| crystal | space group | case | method | remark | result | experiment |
|---|---|---|---|---|---|---|
| CoAu<sub>2</sub>CuSn<sub>4</sub> | P2/m, no. 10 | uniaxial strain ε = +1.5% along [001] | GGA-PBEsol | - | near-Fermi-level density of states (DOS, window half-width ≈ 0.2 eV) 0.525 states/eV per atom; ΔE vs. the undeformed cell 1.283 meV/atom; uniaxial stress (tension positive) 1.323 GPa | - |
| Nb<sub>4</sub>AsP<sub>3</sub> | C2, no. 5 | +1.5% [001]/[010] shear strain | GGA-PBE | doubtful | near-Fermi-level density of states (DOS, window half-width ≈ 0.2 eV) 0.128 states/eV per atom | - |
| Pd3Cu3Sn2 | Pmm2 | - | MACE-MPA-0 (machine-learned potential) | - | atomic volume 15.6 Å^3/atom | - |
| Ru<sub>6</sub>Ir | P-3m1, no. 164 | P = 3 GPa | GGA-PBEsol | - | a-axis lattice constant 2.686 Å; unit cell dimension c 29.80 Å; density 14.25 g/cc; average nearest-neighbor distance ⟨d<sub>NN</sub>⟩ 2.621 Å; distance from ruthenium to the closest atom in its first coordination shell 2.593 Å; maximum first-shell Ru–neighbour separation r<sub>max</sub> 2.686 Å | - |
| marcasite-type iron diselenide | Pnnm, no. 58 | uniaxial strain ε = -1.2% along [010] | GGA-PBEsol | doubtful | ΔE vs. the undeformed cell 2.404 meV/atom; uniaxial stress (tension positive) -3.910 GPa | - |
| SnSiO<sub>4</sub> | P-6m2, no. 187 | in the GeSiO<sub>4</sub> lattice | LAK | doubtful | m<sub>h</sub>* (harmonic average over directions) 7.090 m_0 | - |
| strontium peroxide | I4/mmm, no. 139 | P = 4 GPa | r²SCAN | - | atomic volume 13.4 Å^3/atom | SrO2 (I4/mmm) at ambient pressure: volume 13.76 Å³/atom (diffraction) |
| B<sub>2</sub>CS | R3m, no. 160 | P = 1.5 GPa | GGA-PBEsol | - | electron effective mass m* 0.35 m_0 | - |
| germanium | - | 2D form | GGA-PBEsol | doubtful | near-Fermi-level density of states (DOS, window half-width ≈ 0.2 eV) 0.142 states/eV per atom | - |
| TiNiSi<sub>2</sub> | P4/mmm, no. 123 | (001) in-plane biaxial strain of +3% | GGA-PBEsol | - | minimum optical phonon frequency ω<sub>min</sub> at the Γ point (imaginary modes negative) 99.70 1/cm | - |
| Nb<sub>2</sub>Mo<sub>2</sub>CN<sub>3</sub> | P2/m, no. 10 | uniaxial strain ε = -2% along [010] | GGA-PBE | - | calculated E<sub>g</sub> 0.00 eV | - |
| CuPt-ordered Ga2PAs | R3m | +1.5% uniaxial strain along [11-20] | GGA-PBEsol | - | minimum optical phonon frequency ω<sub>min</sub> at the Γ point (imaginary modes negative) 65.04 1/cm | - |
| ZrTiCo<sub>2</sub>Sb<sub>2</sub> | P-4m2, no. 115 | - | DFT-LDA | without LO-TO splitting | top zone-centre optical mode 270 1/cm | - |
| MAX-phase Ti<sub>2</sub>AlN | - | - | GGA-PBE | - | total density of states (TDOS) at E<sub>F</sub> 0.496 states/eV per atom; Hill shear modulus 119.2 GPa; Young's modulus (Voigt–Reuss–Hill average) 284.9 GPa; C<sub>11</sub> 310.6 GPa; C<sub>12</sub> 69.07 GPa; C<sub>13</sub> 87.79 GPa | shear modulus 120 GPa (211 MAX phase), Young's modulus 277 GPa (ultrasonic pulse echo) |
| face-centered cubic gold | - | - | LDA+SOC | - | near-Fermi-level density of states (DOS, window half-width ≈ 0.2 eV) 0.300 states/eV per atom; average v<sub>F</sub> 12.84 10⁵ m/s | - |
| Cd<sub>5</sub>ZnS<sub>6</sub> | R3, no. 146 | ε<sub>biax</sub> = -3% in the (0001) plane, all other strains zero | PBE+D3(BJ) | - | electron effective mass m* 0.14 m_0 | - |